DFT results

According to HSE, a silicon substitutional on aluminum (next to 4 As) in Al3As2Sb (space group Pmn2_1) (1 out of 12) has a computed widest gap near the Fermi level of 0.810 eV and a computed gap between filled and empty levels of 0.000 eV.
At the rev-vdW-DF2 level, a scandium substitutional on niobium (6-fold site) in NbSeO5 (space group P1) (1 out of 4) shows a computed widest gap near the Fermi level of 2.386 eV and a computed gap between filled and empty levels of 2.386 eV.
According to HSE, NaScBi2O6 (space group R3) has a computed widest gap near the Fermi level of 2.157 eV and a computed gap between filled and empty levels of 1.761 eV.
At the r²SCAN level, a selenium substitutional on phosphorus in LiSrP (space group P4/nmm) (1 out of 16) shows a computed widest gap near the Fermi level of 1.269 eV and a computed gap between filled and empty levels of 0.000 eV.
Experiment gives GaP0.75As0.25 (alloy, F-43m) a band gap of 2.12 eV (300 K, indirect, single-crystal epitaxial film, optical measurement). According to B3LYP, ordered GaP0.75As0.25 (space group P222_1) has a computed widest gap near the Fermi level of 2.537 eV and a computed gap between filled and empty levels of 2.537 eV.
At the HSE level, a chromium substitutional on manganese in Mn2SCl2 (space group C2/m) (1 out of 12) (remark: doubtful) shows a computed widest gap near the Fermi level of 2.778 eV.
According to r²SCAN, a neutral vacant selenium site in CdZn2S2Se (space group P6_3mc) (simulation box of 48 atoms) has a computed widest gap near the Fermi level of 1.663 eV and a computed gap between filled and empty levels of 1.663 eV.
At the HISS level, a titanium substitutional on aluminum in ordered Ga0.75Al0.25P0.75Sb0.25 (space group Amm2) (1 out of 4) (remark: doubtful) shows a computed widest gap near the Fermi level of 1.326 eV.
At the r2SCAN+rVV10 level, Na2MnTeO6 (space group R3) shows a computed widest gap near the Fermi level of 2.290 eV and a computed gap between filled and empty levels of 2.290 eV.
According to GGA-PBEsol, Nb3Ni5Sb5 (space group P1) has a computed widest gap near the Fermi level of 0.433 eV and a computed gap between filled and empty levels of 0.433 eV.
In the lab, Cd0.5Zn0.5S0.5Se0.5 (wurtzite, P63mc) shows a band gap of 2.45 eV (film, 300 K, optical transmission). At the SG4 level, ordered Cd0.5Zn0.5S0.5Se0.5 (space group P-4m2) shows a computed widest gap near the Fermi level of 1.016 eV and a computed gap between filled and empty levels of 1.016 eV.
At the rVV10 level, a silicon substitutional on bismuth in BiSe2 (space group P-1) (1 out of 12) shows a computed widest gap near the Fermi level of 0.353 eV and a computed gap between filled and empty levels of 0.000 eV.
According to r2SCANh, a neutral vacant chromium site in KFeCr2O8 (space group C2/m) (simulation box of 36 atoms) (remark: not the ground state) has a computed widest gap near the Fermi level of 1.964 eV, a computed gap between filled and empty levels of 1.964 eV, a net spin moment of the cell of 15 μB and a largest spin moment on one atom of 4.093 μB.
Experimentally, undoped Mg2SiO4 (forsterite, Pnma) has a band gap of 8.7 eV (300 K, normal-incidence specular reflectance). According to HISS, a cadmium substitutional on silicon in wadsleyite (Mg2SiO4) (1 out of 8) (remark: doubtful: the cell isn't fully relaxed) has a computed widest gap near the Fermi level of 3.768 eV, a computed gap between filled and empty levels of 2.857 eV, a net spin moment of the cell of 2 μB and a largest spin moment on one atom of 0.564 μB.
According to HSE, P substituting for N (site 5 of 8) in YSc4In3N8 (space group Pm) (1 in 16) has a computed widest gap near the Fermi level of 1.818 eV and a computed gap between filled and empty levels of 1.818 eV.
Measurements on HgO (Pnma) find a band gap of 2.15 eV (300 K). At the r2SCAN+SOC level, HgO (space group P3221) shows a computed widest gap near the Fermi level of 1.556 eV and a computed gap between filled and empty levels of 1.556 eV.